Calculated properties

Task: estimate the PET-MAD-S 1.6 (machine-learned potential) result for ZrTiO4 (Pmma).
Answer: volume 12.9 Å³/atom

Task: estimate the rev-vdW-DF2 result for GeS3Zn2 (P3m1, trigonal).
Answer: volume 22.2 Å³/atom

Q: What does CHGNet 0.3.0 (machine-learned potential) give for rhombohedral FeLaO3 (biaxially strained by -3% in the (0001) plane)?
A: The volume is 12.1 Å³/atom.
Measurements on unstrained FeLaO3 (Pnma) find a volume of 12.14 Å³/atom (275 K, diffraction).

Q: What does GGA-PBEsol give for PbSeSnTe (P4/mmm, tetragonal)?
A: The volume is 29.9 Å³/atom.

Q: What does SevenNet-0 (machine-learned potential) give for Mo3FeN4 (P2/m)?
A: The volume is 9.9 Å³/atom.

Task: estimate the PET-OMat-S (machine-learned potential) result for N5Nb2Ti3 (R-3m, rhombohedral).
Answer: volume 10.2 Å³/atom

Task: estimate the r²SCAN result for ZrNbN2 (P-6m2) (-3% biaxial strain in the (0001) plane).
Answer: volume 10.8 Å³/atom

Task: estimate the SevenNet-l3i5 (machine-learned potential) result for GeO4Si (C2, monoclinic) (biaxially strained by +1.5% in the (001) plane).
Answer: volume 16.7 Å³/atom